Computed values

formula  space group  case  method  result  lab value
Sn<sub>2</sub>Ge<sub>3</sub>Se<sub>2</sub>Te<sub>3</sub>  Imm2, orthorhombic  +3% uniaxial strain along [001]  hybrid DFT (HSE06)  theoretical smallest direct gap 0.281 eV; energy relative to the unstrained cell 1.969 meV/atom; uniaxial stress, positive in tension 0.717 GPa  -
X2-Y2SiO5  C2/c  -  r²SCANh  theoretical smallest direct gap 6.272 eV  optical gap 6.69 eV (8 K)
TiZrHf<sub>2</sub>O<sub>8</sub>  P-42m, tetragonal  +1% biaxial strain in the (001) plane  DFT (PBEsol)  theoretical smallest direct gap 3.396 eV  -
ThCs<sub>2</sub>Cl<sub>6</sub>  Fm-3m, cubic  -  hybrid DFT (HSE06)  theoretical smallest direct gap 6.621 eV  -
CoZrLiSi  F-43m, cubic  on the lattice of LiZrIrSi  LDA (VWN)  theoretical smallest direct gap 1.554 eV  -
LaHBrI  P-3m1, trigonal  -  HSE06+D3(BJ)  theoretical smallest direct gap 4.198 eV; hole mass (harmonic mean over directions) 5.918 m_e  -
GaAl<sub>3</sub>In<sub>6</sub>P<sub>10</sub>  Pm, monoclinic  -1.5% biaxial strain in the (100) plane  hybrid DFT (HSE06)  theoretical smallest direct gap 1.909 eV; hole mass (harmonic mean over directions) 0.271 m_e; energy relative to the unstrained cell 5.139 meV/atom; mean in-plane stress, positive in tension -2.520 GPa  -
Rh<sub>2</sub>I<sub>5</sub>Br  Cm, monoclinic  -  optPBE-vdW  theoretical smallest direct gap 1.031 eV  -
HfSn3O8  P2  -  DFT (LDA)  theoretical smallest direct gap 2.328 eV  -
rhombohedral TaBiBa<sub>2</sub>O<sub>6</sub>  -  -  DD-RSH-CAM  theoretical smallest direct gap 4.218 eV; median energy of the optical transitions 8.700 eV  TaBiBa2O6 (R-3): band gap 3.2 eV (film, 40 nm, optical absorption)
UCa<sub>2</sub>P<sub>2</sub>O<sub>10</sub>  C2/m, monoclinic  -  hybrid DFT (HSE06)  theoretical smallest direct gap 4.136 eV  -
spinel Ga<sub>2</sub>ZnO<sub>4</sub>  Fd-3m, cubic  +1.6% uniaxial strain along [001], other dimensions held  hybrid DFT (HSE06)  theoretical smallest direct gap 4.413 eV; energy relative to the unstrained cell 1.896 meV/atom; uniaxial stress, positive in tension 4.033 GPa  -
15R-SiC  R3m  +1.6% uniaxial strain along [1-100]  M05  theoretical smallest direct gap 4.985 eV  unstrained SiC (cubic, F-43m): smallest direct gap 6.0 eV (300 K)
ScBaSiF  P4/nmm, tetragonal  -  revM11  theoretical smallest direct gap 5.647 eV  -
Cd2Be4Se3Te3  P3m1  -  r²SCAN0  theoretical smallest direct gap 2.218 eV  -
Hg<sub>2</sub>AuAg<sub>3</sub>O<sub>8</sub>  P-1, triclinic  -  r²SCAN+D3(BJ)  theoretical smallest direct gap 1.014 eV  -
B-Ta<sub>2</sub>O<sub>5</sub>  -  -1.5% uniaxial strain along [100]  hybrid DFT (HSE06)  theoretical smallest direct gap 4.963 eV; energy relative to the unstrained cell 2.537 meV/atom; uniaxial stress, positive in tension -4.286 GPa  unstrained Ta2O5 (Amm2): band gap 4.0 eV (powder, diffuse reflectance)
ZnMgCd<sub>6</sub>S<sub>6</sub>Se<sub>2</sub>  Fmm2, orthorhombic  +1.2% biaxial strain in the (010) plane  hybrid DFT (HSE06)  theoretical smallest direct gap 2.033 eV  -
AlSF  Amm2, orthorhombic  -  rev-vdW-DF2  theoretical smallest direct gap 2.790 eV  -
C<sub>18</sub>H<sub>18</sub>Br<sub>2</sub>N<sub>2</sub>O<sub>2</sub>  P-1, triclinic  -  sX-LDA  theoretical smallest direct gap 4.048 eV; hole mass (harmonic mean over directions) 3.659 m_e  -
GaInTeS<sub>5</sub>  P1, triclinic  -  DSH  theoretical smallest direct gap 3.127 eV  -
SiSSe  P21/c  +1% uniaxial strain along [001]  GLLB-SC  theoretical smallest direct gap 4.961 eV  -
ScKTe<sub>2</sub>  R-3m, rhombohedral  on the lattice of RbScTe2  HSE12  theoretical smallest direct gap 2.515 eV  -
BeCd4S5  I-4  -  hybrid DFT (HSE06)  theoretical smallest direct gap 2.613 eV; hole mass (harmonic mean over directions) 0.420 m_e  -